Simulation summary

When Si4CGe3 in Pmm2 is calculated with DFT-HSE06, the calculated bandgap is 0.0 eV.
When tin-site zinc (Zn_Sn) in orthorhombic Ca5Sn2Sb in Fmmm (1 in 8) is calculated with DFT-r2SCAN, the substitutional energy is 1.7 eV.
When MgZn2O3 in Cc is calculated with HISS, the calculated minimum vertical band gap is 4.160 eV. In experiments on MgZn2O3 (alloy, P63mc), the band gap is 3.99 eV (film, optical transmission).
When a 2D form of monoclinic PtSe2Br2 in C2/m (3 layers) is calculated with HLE17, the electron affinity χ is 7.0 eV.
We ran SevenNet-0+D3(BJ) (machine-learned potential) on gallium-site palladium (Pd_Ga) in tetragonal ZnGa2O4 in I41/amd (1 in 8) and found that its substitutional energy is 4.5 eV.
When the (100) face of tetragonal AgCd2GaO4 in I-42m (7.7 Å film) is calculated with SevenNet-l3i5 (machine-learned potential), the surface energy per unit area is 1.0 J m-2.
We ran PET-OMat-S (machine-learned potential) on a neutral antimony-site vacancy (V_Sb) (next to 2 Ga and 2 In) in tetragonal In2GaAlSb4 in P-4m2 (32-atom cell, from the pure elements) and found that its formation energy E_f is 2.2 eV.
We ran HISS on the (10-10) surface of Na3Ba3PBi2 in P-62m (7.2 Å film) (remark: doubtful: it includes the strain energy of another functional's geometry) and found that its surface energy per unit area is 0.6 J m-2.
When the (100) face of tetragonal Nb6VPd in I4/mmm (4.6 Å film) is calculated with r2SCAN+SOC, the vacuum work function is 4.3 eV.
When bismuth-site iron (Fe_Bi) in rhombohedral Sr3BiO6 in R-3 (1 in 4) is calculated with vdW-DF-C09 (remark: doubtful: it includes the strain energy of another functional's geometry), the substitutional energy is -1.7 eV.
When a 2D form of InGa5TeSe5 is calculated with DFT (LDA), the calculated maximum bandgap in the neighbourhood of the Fermi energy is 1.456 eV and the calculated energy of the lowest unoccupied state relative to the highest occupied state is 1.456 eV.
We ran DFT-HSE06 on the (100) face of tetragonal Au2Zn2In in P4/mbm (7.8 Å film) and found that its vacuum work function is 4.5 eV.
We ran DFT-PBEsol on layered perovskite Sr2TiO4 and found that its unit-cell edge length a is 3.876 Å, its c is 12.52 Å, its crystallographic density D_x is 5.069 g/cc, its mean NN distance is 2.100 Å and its closest atom–atom distance is 1.938 Å. Measurements on it find a = 3.884, c = 12.6 Å (diffraction) and a density of 4.7 g/cm³.
When tetragonal ZrTe in P4/nmm is calculated with vdW-DF3-opt2, the formation energy per atom is -0.9 eV per atom.
We ran HSEsol+SOC on the (010) surface of Cs2PdTe2 in Immm (8.2 Å film) and found that its calculated minimum vertical band gap is 1.827 eV.
We ran DFT-r2SCAN on neutral cobalt on the aluminum site (Co_Al) in orthorhombic CoAl2TeO8 in Cmmm (24-atom cell) and found that its mean outward displacement of first-shell atoms from the defect site is 0.001 Å and its maximum host-atom displacement is 0.021 Å.